CoNi (#62) was studied in OFR2, where its net magnetic moment equals 1.21 μB/atom. Experiment gives CoNi (alloy, Fm-3m) a saturation moment per atom of 1.235 μB (magnetic induction).

L10 NiFe was studied in DFT (r2SCAN), where its net magnetic moment equals 1.76 μB/atom. As measured, Fe0.5Ni0.5 (alloy, Fm-3m) has a saturation moment per atom of 1.69 μB (experimental value quoted from Swartzendruber et al.).

sodium thiochromite (#164) was studied in r2SCAN-L, where its net magnetic moment equals 0.75 μB/atom.

Ba2NiF6 (#164) was studied in DFT (r2SCAN), where its net magnetic moment equals 0.22 μB/atom.

Within hybrid DFT (HSE06), Ba2SrCoSe6 (Fm-3m) is found to have a net magnetic moment of 0.15 μB/atom.

L21 TaCo2Al (under biaxial strain of +1% in the (001) plane, other dimensions fixed) was studied in BLYP (remark: doubtful: the smearing may have much effect on the result), where its net magnetic moment equals 0.50 μB/atom. In experiments on unstrained TaCo2Al (L2_1, Fm-3m), the saturation moment per atom is 0.375 μB.

Ba3Mn2S6 (#139) (alternating spin-up and spin-down (100) planes) was studied in DFT (r2SCAN), where its net magnetic moment equals 0.00 μB/atom.

Within MS1, MgLa2CrO6 (#148) ((0001) in-plane biaxial strain of +1.6%) is found to have a net magnetic moment of 0.20 μB/atom.

manganese monoarsenide (#62) (keeping the MnP lattice) was studied in DFT (PBEsol), where its net magnetic moment equals 0.62 μB/atom. As measured, unstrained MnAs (phase not stated) has a saturation moment per atom of 1.7 μB (low-temperature saturation value).

PtNO2F6 (Cmmm) (+1.6% uniaxial strain along [010], other dimensions held) was studied in HSE06+D3(BJ), where its net magnetic moment equals 0.10 μB/atom.

Co2Ag3Cu3 (Amm2) was studied in hybrid DFT (HSE06), where its net magnetic moment equals 0.53 μB/atom.

Zr2TiVS8 (P-3m1) (at 2 GPa) was studied in BEEF-vdW, where its net magnetic moment equals 0.08 μB/atom.

Within hybrid DFT (HSE06), Mn4FeRu3Ni4Ga4 (#215) is found to have a net magnetic moment of 1.26 μB/atom.

Within PBEsol+SOC, UFe4C4 (I4/m) (remark: doubtful: a missing or small moment may come from starting with too little spin, or none) is found to have a net magnetic moment of 0.00 μB/atom.

Ni12AlAgCu2 (#2) (under biaxial strain of +3% in the (010) plane, other dimensions fixed) was studied in hybrid DFT (HSE06), where its net magnetic moment equals 0.66 μB/atom.

Within hybrid DFT (HSE06), Fe2Si (P-3m1) (+1.6% uniaxial strain along [0001], other dimensions held) is found to have a net magnetic moment of 1.50 μB/atom.

Within r2SCAN+rVV10, Na2ScCrO4 (P2/m) is found to have a net magnetic moment of 0.38 μB/atom.

Within HSEsol, Sn2MnTe2F2 (#115) is found to have a net magnetic moment of 0.00 μB/atom.

Within DFT (r2SCAN), CrGaF6 (#148) is found to have a net magnetic moment of 0.37 μB/atom.

V2ZrS4Te2 (#164) (keeping the Hf2ZrS4Te2 lattice) was studied in rev-vdW-DF2, where its net magnetic moment equals 0.26 μB/atom.

Within DFT (r2SCAN), TiFe4In (#216) ((111) in-plane biaxial strain of +0.8%) (remark: doubtful) is found to have a net magnetic moment of 1.30 μB/atom.

Within hybrid DFT (HSE06), Ru2CoNi2Al3 (#160) (remark: doubtful: the run may have ended in a false, metastable or unconverged electronic or spin state) is found to have a net magnetic moment of 0.46 μB/atom.

Within r2SCAN+rVV10, ZrCrSb (#62) is found to have a net magnetic moment of 0.00 μB/atom.

Mn3AlB4 (#47) ((001) in-plane biaxial strain of +2%) was studied in r2SCAN+rVV10, where its net magnetic moment equals 0.91 μB/atom.